Simulation summary

compound; symmetry; case; measured; functional; remark; result
Y3AuAl3Si2; P-62m, #189; -; -; MS-PBEl; -; density of states N(E) averaged over approximately E_F ± 0.2 eV 0.482 states/eV per atom
Zr3S4Se2; Cm; -; -; vdW-DF-cx; doubtful: it includes the strain energy of another functional's geometry; E_f -1.59 eV/atom
Cd4SSeTe2; R3m, #160; -; -; PET-OMat-S (machine-learned potential); -; "elastic tensor component C44 12.58 GPa; polycrystalline Poisson's ratio ν (Hill average) 0.337; longitudinal wave speed c_L in a polycrystal 3.362 km/s; polycrystalline transverse sound velocity 1.666 km/s; Debye temperature from elastic wave velocities 175.3 K"
metallic silver; Fm-3m, #225; -1% [110] uniaxial strain; unstrained Ag (Fm-3m): plasma energy 9.2 eV (optical constants); r²SCAN; -; "density of states N(E) averaged over approximately E_F ± 0.2 eV 0.257 states/eV per atom; Fermi velocity averaged over the Fermi surface 14.75 10⁵ m/s; Drude plasma energy ħω_p averaged over directions 9.366 eV; bulk resistivity × MFP, directional mean 8.485 10⁻¹⁶ Ω m²; elastic strain energy 0.328 meV/atom; applied uniaxial stress (σ > 0 for tension) -0.788 GPa"
YCo2SiP; I4mm, #107; -; -; HISS; -; "density of states N(E) averaged over approximately E_F ± 0.2 eV 0.262 states/eV per atom; spin polarization near E_F 3.48 %; largest on-site spin moment 0.950 μ_B"
AgSeO4; P-1; on the lattice of AgSO4; -; PBEsol; -; density of states N(E) averaged over approximately E_F ± 0.4 eV 0.343 states/eV per atom
RhPtZnIn; Pmmm, #47; -; -; r²SCAN; -; E_f -0.53 eV/atom
MgVO2; C2/m, #12; -1% [100] uniaxial strain; -; LC-ωPBE; -; cell volume per atom 9.6 Å3/atom
Sn2ZrTiS4Se4; C2/m; -; -; rVV10; -; E_f -0.81 eV/atom
Mg2SeTe; I-42d, #122; (001)-plane biaxial strain: -2.4%; -; vdW-DF-cx; -; calculated energy gap 2.61 eV
MgVCl6; R-3; -; -; r2SCAN+SOC; -; "density of states N(E) averaged over approximately E_F ± 0.2 eV 0.535 states/eV per atom; largest on-site spin moment 1.169 μ_B; maximum absolute m_orb over all atomic sites 0.082 μ_B"
thallium aluminum molybdate; P-3m1, #164; -; -; HSE06+BSE; -; "binding energy of the lowest Q = 0 exciton 2.006 eV; spectral position of the lowest-energy bright exciton 3.817 eV; 589 nm refractive index with excitonic contributions included 2.010"
In4AlGaN6; Pm, #6; -1% [100] uniaxial strain; -; HSE06; -; cell volume per atom 13.7 Å3/atom
ZnPd3; I4/mmm, #139; -; -; r²SCAN; -; minimum optical phonon frequency ω_min at the Γ point (imaginary modes negative) 124.5 cm^-1
NiZrO3; R-3, #148; -; -; rigid-ion Morse (force field); -; "G_H 64.80 GPa; E_VRH 171.5 GPa; elastic tensor component C11 295.8 GPa; elastic tensor component C12 129.1 GPa; elastic tensor component C13 98.94 GPa; elastic tensor component C33 229.2 GPa"
NaKPdC2; P3m1, #156; -; -; HSE06; -; calculated energy gap 1.99 eV
Ga5P4Sb; R3m, #160; -; -; PBEsol; without LO-TO splitting; ω_max(Γ) 367 cm^-1
magnesium chromate(VI); Cmcm, #63; -; MgCrO4 (phase not stated): formation enthalpy -321.1 kcal/mol, or -2.321 eV/atom (298 K); PBEsol; -; E_f -2.19 eV/atom
InGa6As5Sb2; Imm2, #44; (001)-plane biaxial strain: -1%; -; HSEsol; -; calculated energy gap 0.60 eV
BaO4Br2; Ccce, #68; -; -; rVV10; -; m_e* 0.64 m0
Y2NiZn; Fm-3m, #225; -; -; BLYP; -; "density of states N(E) averaged over approximately E_F ± 0.2 eV 0.651 states/eV per atom; Fermi velocity averaged over the Fermi surface 4.310 10⁵ m/s"
Ca2MgSi3; R-3m, #166; -; -; HSE06; -; "density of states N(E) averaged over approximately E_F ± 0.2 eV 0.156 states/eV per atom; G_H 46.20 GPa; E_VRH 110.0 GPa; elastic tensor component C11 117.3 GPa; elastic tensor component C12 17.21 GPa; elastic tensor component C13 23.01 GPa"
Hg2ZnSeTe2; Cm; -; -; Stillinger-Weber (force field); -; minimum optical phonon frequency ω_min at the Γ point (imaginary modes negative) 50.25 cm^-1
ferroselite (iron diselenide); -; -; a = 4.8, b = 5.782, c = 3.583 Å (diffraction, on the paper's own axes), density 7.2 g/cm³ (ferroselite, directly measured, natural mineral); r²SCAN; -; "cell parameter a 4.782 angstrom; b 5.759 angstrom; unit-cell parameter c 3.583 angstrom; theoretical density 7.196 g cm⁻³; mean nearest-neighbor separation 2.361 angstrom; shortest Fe–neighbor distance in the first coordination shell 2.361 angstrom"
PbSiS4; I-4, #82; -; -; LDA; doubtful: it relaxed to a cell whose proportions differ from the given one's by over 8%; m_e* 0.44 m0
In4Ga3AlP8; P-4m2, #115; -; -; PBEsol; -; calculated minimum direct band gap 1.064 eV
NbVMn2; Cmmm, #65; -; -; HSE06; -; calculated energy gap 0.00 eV
AlHfZn4; P6/mmm, #191; -; -; rMS-RPBEl; doubtful: it includes the strain energy of another functional's geometry; E_f -0.18 eV/atom
FeCu5Pt2; I4/mmm; -; -; rev-vdW-DF2; "not the ground state; doubtful: it includes the strain energy of another functional's geometry"; E_f -0.08 eV/atom
S; Cmcm; -; S (native sulfur, Fddd): band gap 2.6 eV (approximate); PBE0; -; calculated energy gap 2.34 eV
TiCo3Ga4; P4/mmm, #123; -; -; HISS; -; cell volume per atom 12.2 Å3/atom
TiSn2O6; P-31m; -; -; TM; -; cell volume per atom 11.4 Å3/atom